Computed values

compound, symmetry, system, method, remark, result, expt.
rhombohedral Ra2Pb(AsO4)2, R-3m, -, DFT-r2SCAN, -, formation energy -2.10 eV/atom, -
tetragonal Cu2InO4, I4_1/a, compare: mixture, RPBE against the same mixture relaxed again, -, energy in RPBE above the mixture of its competing phases 45 meV per atom, -
monoclinic ordered BeGeAs1.5P0.5, C2, -, r2SCAN+rVV10, -, formation energy -0.26 eV/atom, -
tetragonal Ce2ZnBi4, P-4m2, -, r2SCAN+rVV10, with most of the surface rearranged, elongation of the equilibrium shape 1.12; flatness of the equilibrium shape 1; mean surface energy of the equilibrium shape 0.77 J/m²; formation energy of a 5 nm particle -0.498 eV per atom, -
orthorhombic Pt5ZnAl2(111), Cmmm, -, RPBE, -, work function 4.71 eV, -
A15 Ti3Ir(110), -, -, DFT-r2SCAN, -, work function 3.34 eV, -
L21 LuCu2In, -, no spin, DFT-r2SCAN, -, density 10.12 g/cm³; cohesive energy 3.98 eV/atom; states at Fermi level 0.326 per eV per atom, -
BaPd2O4, I41/a, -, DFT-r2SCAN, -, bulk modulus 98 GPa, -
orthorhombic Y3ZrN4(201), Cmmm, -, DFT-r2SCAN, -, work function 1.83 eV, -
rock-salt YP(100), -, -, r2SCAN+rVV10, -, surface energy 0.97 J/m2, -
orthorhombic ScAsTe, Pnma, -, optB86b-vdW, -, volume 22.1 Å³/atom, -
rhombohedral Pd3S4(0001), R-3m, sites: 1, "RPA, on RPBE's structures", -, adsorption energy of H in the RPA -0.11 eV; adsorption energy of OOH in the RPA 4.13 eV; adsorption energy of H less that of OOH in the RPA -4.24 eV, -
Li2SrSnTe4, I-42m, -, DFT-HSE06, -, computed least direct gap 1.15 eV, -
monoclinic Hf3ZrO(001), C2/m, -, RPBE, -, adsorption energy of N by RPBE -3.03 eV, -
trigonal HfTiAl, P-3m1, -, DFT-r2SCAN, -, shear modulus 60 GPa; Young's modulus 152 GPa, -
tetragonal Y2Si3O3N4, P-42_1m, -, a fit to the RPA's screening (on r2SCAN's bands), -, inverse range of the screening 1.43 Å⁻¹, -
hexagonal GdCu2, P6/mmm, -, DFT-r2SCAN, -, volume 18.5 Å³/atom, -
monoclinic Ba2W2N5, C2/m, -, DFT-r2SCAN, -, formation energy -0.92 eV/atom, -
triclinic Ca2La2MgTi3O12, P1, -, DFT-r2SCAN, -, density 5.08 g/cm³; energy above competing phases 14 meV/atom; cohesive energy 6.59 eV/atom, -
ferroelectric orthorhombic HfO2, -, -, DFT-r2SCAN, -, bulk modulus 222 GPa, "HfO2 (PbCl2 type, Pnma): bulk modulus 340 GPa"
Ruddlesden-Popper Ba2PbO4, I4/mmm, -, r2SCAN+rVV10, -, volume 17.6 Å³/atom, volume 17.44 Å³/atom (diffraction)
spinel Co2GeO4, -, -, r2SCAN+U, -, computed least direct gap 2.32 eV, band gap 3.16 eV (diffuse reflectance)
TaV2C2, R-3m, interstitial P, DFT-r2SCAN, -, binding energy of one added P atom -0.80 eV; volume that one added P atom takes up 12.1 Å³; change of the cell's net moment with one P atom added 0.00 μB, -
CuScS2, P3m1, -, DD-r2SCANH with spin-orbit coupling, -, computed band gap 1.77 eV, "band gap 2.05 eV (powder, diffuse reflection spectroscopy)"
monoclinic CuPdAsSe2, P2_1/c, -, DFT-HSE06, -, computed band gap 0.00 eV, -
hexagonal Zr5Pb3Si(10-10), P6_3/mcm, -, DFT-r2SCAN, -, adsorption energy of whole H2 in r2SCAN -0.31 eV, -
trigonal Ti2Nb3Mo4, P-3m1, -, DFT-r2SCAN, -, density 8.51 g/cm³; energy above competing phases 22 meV/atom; cohesive energy 5.78 eV/atom; states at Fermi level 1.05 per eV per atom, -
Fe5Ga3, Cmmm, -, DFT-r2SCAN, -, formation energy -0.09 eV/atom, -
Y3MgN, Pm-3m, (310) surface, DFT-r2SCAN, -, surface energy 1.27 J/m2, -
L10 CoPt(201), -, -, r2SCAN+rVV10, -, work function 4.88 eV, -
orthorhombic MgCd2TeSe2(310), Cmc2_1, -, r2SCAN+rVV10, -, surface energy 0.44 J/m2, -
monoclinic SrAlSiN3, P2_1, -, r2SCAN+rVV10, -, computed band gap 3.84 eV, -